First-principles data

DFT-HSE06 run on RbLiZrF₆ in P4/nmm finished: calculated band-gap energy = 8.97 eV
an optimally tuned hybrid run on Na2C2O4 in P-1 finished: calculated band-gap energy = 7.70 eV
DFT-HSE06 run on LiInTeSe in I2₁2₁2₁ finished: calculated band-gap energy = 2.40 eV
DFT-r2SCAN run on CaIr₄Ga₄ in P4/mmm finished: calculated band-gap energy = 0.00 eV
DFT-HSE06 run on Hf₃RhIr₂Bi₃ in P3m1 finished: calculated band-gap energy = 0.36 eV
GW (G0W0@r²SCAN) run on Na₃PS₄ in I4̄3m finished: calculated band-gap energy = 4.45 eV; vs experimental value: Na3PS4 (P-421c): band gap 4.05 eV (powder, UV-vis diffuse reflectance)
DFT-PBE run on Cs₂LiGdI₆ in P6₃mc finished: calculated band-gap energy = 1.48 eV
DFT-HSE06 run on Na₃OsO₄(OH)₂ in P2₁/m finished: calculated band-gap energy = 2.19 eV
r²SCAN+rVV10 run on La2InSe4Cl in Pmc21 finished: calculated band-gap energy = 1.10 eV
DD-r²SCANH with spin-orbit coupling run on LiGaB2O5 in P1 finished: calculated band-gap energy = 9.03 eV
DFT-r2SCAN run on Fe₆RhP in I4/mmm finished: calculated band-gap energy = 0.00 eV
DFT-HSE06 run on ScOBr in Pmmn finished: calculated band-gap energy = 4.81 eV
DFT-HSE06 run on Rb8As2Te9 in P-1 finished: calculated band-gap energy = 1.00 eV
DFT-HSE06 run on BaZn(BF₄)F₃ in P2₁ finished: calculated band-gap energy = 7.45 eV
HSEsol run on Cu2GeN2 in I-42d finished: calculated band-gap energy = 1.39 eV
DFT-HSE06 run on Y₂HfO₄Cl₂ in I4/mmm finished: calculated band-gap energy = 5.64 eV